Calculated properties

We ran PBEsol on TiTaFeCo intermetallic (F-43m) and found that its lowest optical phonon frequency at Γ (imaginary shown as negative) is 194.2 cm⁻¹. We ran PBEsol on tungstic oxide (P-421m) (+1.5% biaxial strain in the (110) plane) and found that its mean atomic volume is 14.2 Å^3/atom. In experiments on unstrained WO3 (P21/c), the volume is 13.22 Å³/atom (diffraction). When Ba6IrO (barium iridium oxide) (P-31m) is calculated with r2SCAN, the bulk modulus B is 12 GPa. When ferrous selenide (P63/mmc) is calculated with PBEsol, the mean atomic volume is 14.8 Å^3/atom. Measurements on FeSe (P63/mmc) find a volume of 17.02 Å³/atom (diffraction).